Measurements on TmAu2 (I4/mmm) find a volume of 19.69 Å³/atom (diffraction). According to PBE, TmAu2 [I4/mmm, #139] has a cell volume per atom of 20.5 Å³ per atom.